{"compound": "Ti₂PtNiSi₂", "space_group": "Pmn2₁", "method": "r2SCAN", "lattice constant a [Å]": 3.718, "lattice constant b [Å]": 6.239, "lattice constant c [Å]": 7.193}
{"compound": "W3ZrS8", "space_group": "P-6m2", "system": "Bi substituting for S (site 1 of 4), 1 in 24", "method": "PBE+D3(BJ)", "lattice constant a [Å]": 3.248, "lattice constant c [Å]": 24.62, "mean distance from the doped site to its 3 nearest neighbours [Å]": 2.885, "change in volume per atom [%]": 2.405}
{"compound": "Fe₂AlB₂ MAB phase", "system": "nitrogen replacing boron (N(B)), doped with 10% nitrogen", "method": "PBEsol", "lattice constant a [Å]": 2.853, "lattice constant b [Å]": 10.95, "lattice constant c [Å]": 2.899, "mean distance from the doped site to its 2 nearest neighbours [Å]": 1.454, "change in volume per atom [%]": 1.808}
{"compound": "TiWO₅", "space_group": "Pmn2₁", "method": "PBEsol", "lattice constant a [Å]": 3.779, "lattice constant b [Å]": 3.865, "lattice constant c [Å]": 12.53, "density [g/cm³]": 5.659, "mean distance to the nearest neighbour [Å]": 1.803, "shortest distance between two atoms [Å]": 1.694}
{"compound": "In2GaAlS6", "space_group": "R3", "system": "Sc substituting for In (site 1 of 2), 1 in 6", "method": "PBEsol", "lattice constant a [Å]": 6.300, "lattice constant c [Å]": 17.11, "mean distance from the doped site to its 6 nearest neighbours [Å]": 2.568, "change in volume per atom [%]": -0.374}
{"compound": "PdPt₃S₃Te", "space_group": "Pm", "method": "PBEsol", "lattice constant a [Å]": 6.278, "lattice constant b [Å]": 3.590, "lattice constant c [Å]": 7.147, "β of the conventional cell [°]": 90.51}
{"compound": "karelianite (V₂O₃)", "experimental value": "a = 4.954, c = 13.989 Å (295 K, powder XRD), density 4.87 g/cm³ (293 K)", "method": "PBE", "lattice constant a [Å]": 4.859, "lattice constant c [Å]": 14.33, "density [g/cm³]": 5.096, "mean distance to the nearest neighbour [Å]": 1.972, "shortest distance between two atoms [Å]": 1.972}
{"compound": "Cu₄Zn", "space_group": "I4/m", "system": "gold replacing zinc (Au(Zn)), doped with 16.7% gold", "method": "PBE", "lattice constant a [Å]": 5.801, "lattice constant c [Å]": 3.731, "mean distance from the doped site to its 12 nearest neighbours [Å]": 2.654, "change in volume per atom [%]": 1.290}
{"compound": "CoZn", "space_group": "P63/mmc", "method": "PBE", "lattice constant a [Å]": 2.604, "lattice constant c [Å]": 8.349, "density [g/cm³]": 8.419, "mean distance to the nearest neighbour [Å]": 2.572, "shortest distance between two atoms [Å]": 2.572}
{"compound": "LaTe₂", "space_group": "Pma2", "experimental value": "LaTe2 (Fe2As structure, P4/nmm): density 6.82 g/cm³", "method": "PBEsol", "lattice constant a [Å]": 9.034, "lattice constant b [Å]": 4.501, "lattice constant c [Å]": 9.078, "density [g/cm³]": 7.091, "mean distance to the nearest neighbour [Å]": 3.211, "shortest distance between two atoms [Å]": 3.089}
{"compound": "NaH", "space_group": "Fm3̄m", "experimental value": "a = 4.89 Å (rock salt), density 1.36 g/cm³ (rock salt, X-ray density)", "method": "PBEsol", "lattice constant a [Å]": 4.792, "density [g/cm³]": 1.449, "mean distance to the nearest neighbour [Å]": 2.396, "shortest distance between two atoms [Å]": 2.396}
{"compound": "Zr₃Si₃N₈", "space_group": "R3", "method": "r2SCAN", "lattice constant a [Å]": 9.245, "lattice constant c [Å]": 6.715}
{"compound": "Hg₄SnGeSe₈", "space_group": "C2", "method": "PBE", "lattice constant a [Å]": 8.301, "lattice constant b [Å]": 11.85, "lattice constant c [Å]": 8.304}
{"compound": "RbCdBr₃", "space_group": "Pm3̄m", "experimental value": "RbCdBr3 (NH4CdCl3 type, Pnma): density 4.68 g/cm³", "method": "r2SCAN", "lattice constant a [Å]": 5.509, "density [g/cm³]": 4.346, "mean distance to the nearest neighbour [Å]": 2.983, "mean distance from Rb to its 12 nearest neighbours [Å]": 3.895}
{"compound": "Ni6AuCu2Sn3", "space_group": "P-3m1", "method": "PBEsol", "lattice constant a [Å]": 4.209, "lattice constant c [Å]": 10.40, "density [g/cm³]": 10.74, "mean distance to the nearest neighbour [Å]": 2.539, "shortest distance between two atoms [Å]": 2.521}
{"compound": "hexagonal diamond Si", "system": "germanium at a substitutional site (Ge(Si)), -1.5% (0001) epitaxial strain, dopant fraction 1/36", "method": "PBEsol", "lattice constant a [Å]": 3.769, "lattice constant c [Å]": 6.372, "mean distance from the doped site to its 4 nearest neighbours [Å]": 2.368, "change in volume per atom [%]": 0.134}
{"compound": "MgBe₄SSe₄", "space_group": "Imm2", "method": "r2SCAN", "lattice constant a [Å]": 3.684, "lattice constant b [Å]": 3.702, "lattice constant c [Å]": 26.70}
{"compound": "antifluorite K₂PtCl₆", "space_group": "Fm3̄m", "experimental value": "a = 9.686 Å (120 K, diffraction), density 3.499 g/cm³ (cubic, 297 K)", "method": "PBE", "lattice constant a [Å]": 9.980, "density [g/cm³]": 3.247, "mean distance to the nearest neighbour [Å]": 2.609, "shortest distance between two atoms [Å]": 2.345}
{"compound": "GaAl₂BAs₄", "space_group": "Pm", "method": "PBE", "lattice constant a [Å]": 6.409, "lattice constant b [Å]": 3.858, "lattice constant c [Å]": 6.793}
{"compound": "shandite-type Ni3Sn2S2", "space_group": "R-3m", "system": "Sb substituting for Sn (8-fold site), 1 in 8", "method": "PBEsol", "lattice constant a [Å]": 5.438, "lattice constant c [Å]": 12.98, "mean distance from the doped site to its 8 nearest neighbours [Å]": 2.737, "change in volume per atom [%]": 0.134}
{"compound": "ScTaC2", "space_group": "R-3m", "system": "W substituting for Ta, 1 in 7", "method": "PBEsol", "lattice constant a [Å]": 3.162, "lattice constant c [Å]": 15.76, "mean distance from the doped site to its 6 nearest neighbours [Å]": 2.179, "change in volume per atom [%]": -0.764}
{"compound": "TiSi₂O₆", "space_group": "C222", "system": "nitrogen replacing oxygen (N(O)) (next to 2 Si), doped with 4.17% nitrogen", "method": "PBEsol", "lattice constant a [Å]": 5.157, "lattice constant b [Å]": 9.404, "lattice constant c [Å]": 5.858, "mean distance from the doped site to its 2 nearest neighbours [Å]": 1.683, "change in volume per atom [%]": 0.592}
{"compound": "K3BaSe2Cl", "space_group": "P4/mmm", "method": "r2SCAN", "lattice constant a [Å]": 6.551, "lattice constant c [Å]": 6.406}
{"compound": "kesterite Cu₂ZnSnSe₄", "system": "biaxially strained by +2.4% in the (001) plane", "experimental value": "Cu2ZnSnSe4 (tetragonal, I-4): a = 5.688, c = 11.347 Å (single crystal, grown by Bridgman method)", "method": "PBEsol", "lattice constant a [Å]": 5.802, "lattice constant c [Å]": 10.97}